Computed values

## AuCu5Al2 (space group I4/mmm)
optPBE-vdW results
density of states within about 0.2 eV of the Fermi level: 0.328 states/eV per atom

## YZnNiSn2 (space group I-4m2), in the unit cell of YZnNiGe2
PBEsol results
density of states within about 0.2 eV of the Fermi level: 0.201 states/eV per atom

## TiTaW2Si2 (space group Fmm2)
PBEsol results
density of states within about 0.2 eV of the Fermi level: 0.758 states/eV per atom
shear modulus (Hill average): 124.6 GPa
Young's modulus (Hill average): 318.7 GPa
Drude plasma energy (mean over directions): 4.095 eV
resistivity times mean free path, ρλ (mean over directions): 11.11 10⁻¹⁶ Ω m²
Poisson's ratio (Hill average): 0.279

## HfCu (space group Pmma), on the lattice of HfPd
r2SCAN+SOC results
density of states within about 0.2 eV of the Fermi level: 1.262 states/eV per atom
mean Fermi velocity: 2.272 10⁵ m/s

## Hf3TiC2N2 (space group Pmm2)
optB88-vdW results
density of states within about 0.2 eV of the Fermi level: 0.232 states/eV per atom

## Cu7Al (space group P-6m2), in the unit cell of Zn7Al
WC results
density of states within about 0.2 eV of the Fermi level: 0.309 states/eV per atom

## SrNi2As2 (space group I4/mmm), (100)-plane biaxial strain: +1.5%
WC results
density of states within about 0.2 eV of the Fermi level: 0.581 states/eV per atom

## Hf2NbC3 (space group P-3m1), uniaxially strained by +1.6% along [0001], zero transverse strain
HSE06 results
density of states within about 0.2 eV of the Fermi level: 0.205 states/eV per atom
energy relative to the unstrained cell: 5.169 meV/atom
uniaxial stress, positive in tension: 8.544 GPa

## Fe5Ni (space group P4/mmm), -3% uniaxial strain parallel to [001]
rev-vdW-DF2 results
remark: not the ground state
density of states within about 0.2 eV of the Fermi level: 0.987 states/eV per atom
spin polarisation near the Fermi level: -30.63 %
largest spin moment on one atom: 2.483 μB

## Ge2Si5C (space group Pmm2)
r2SCAN results
density of states within about 0.2 eV of the Fermi level: 0.021 states/eV per atom

## AgAuIn2 (space group Amm2)
HSEsol results
remark: doubtful: the k-mesh, or the interpolation on it, may be too coarse
density of states within about 0.2 eV of the Fermi level: 0.277 states/eV per atom
mean Fermi velocity: 11.94 10⁵ m/s

## TaAl2W3 (space group P4/mmm)
r2SCAN results
density of states within about 0.2 eV of the Fermi level: 0.676 states/eV per atom

## AlZn3 (space group R-3m), +3% biaxial strain in the (0001) plane, other dimensions held
MS2 results
density of states within about 0.2 eV of the Fermi level: 0.292 states/eV per atom
mean Fermi velocity: 14.05 10⁵ m/s

## TaB2 (tantalum diboride) (space group Pmmn), in the unit cell of WB2
r2SCAN+rVV10 results
density of states within about 0.2 eV of the Fermi level: 0.458 states/eV per atom

## Zr4Si2CN (space group P-3m1), (0001)-plane biaxial strain: -1.5%
HSE06 results
density of states within about 0.2 eV of the Fermi level: 0.274 states/eV per atom
energy relative to the unstrained cell: 6.107 meV/atom
mean in-plane stress, positive in tension: -4.282 GPa

## Zr2Ir3Ga2 (space group R-3m)
mBEEF results
density of states within about 0.2 eV of the Fermi level: 0.271 states/eV per atom

## Hf2CrPd (space group Fm-3m)
mTASK results
density of states within about 0.2 eV of the Fermi level: 0.453 states/eV per atom
mean Fermi velocity: 3.393 10⁵ m/s

## CuGePSe (space group R3m), in the unit cell of CuGePS
r2SCAN+SOC results
density of states within about 0.2 eV of the Fermi level: 0.117 states/eV per atom

## NbPd2Pt (space group P4/mmm)
r2SCAN results
density of states within about 0.2 eV of the Fermi level: 1.316 states/eV per atom
mean Fermi velocity: 2.484 10⁵ m/s

## NbMoN (space group P4/nmm)
r2SCAN+SOC results
density of states within about 0.2 eV of the Fermi level: 0.293 states/eV per atom

## Zr2Ti2SnSb (space group I4mm), on the lattice of Zr2Ti2BiSb
r2SCAN results
density of states within about 0.2 eV of the Fermi level: 0.794 states/eV per atom

## RuAg4 (space group R-3m), in the unit cell of RuPt4
r2SCAN+rVV10 results
density of states within about 0.2 eV of the Fermi level: 0.469 states/eV per atom
spin polarisation near the Fermi level: -31.00 %

## Ti2TaSi6 (space group C222)
N12-SX results
density of states within about 0.2 eV of the Fermi level: 0.217 states/eV per atom

## cubic calcium ferrate(IV)
HSE06 results
density of states within about 0.2 eV of the Fermi level: 0.073 states/eV per atom
spin polarisation near the Fermi level: 100 %
largest spin moment on one atom: 3.583 μB
lab value: CaFeO3 (Pnma): ordered moment = 3.5 μB (for Fe, the larger of two Fe moments, in a spiral model, at 15 K, by neutron diffraction, on a powder)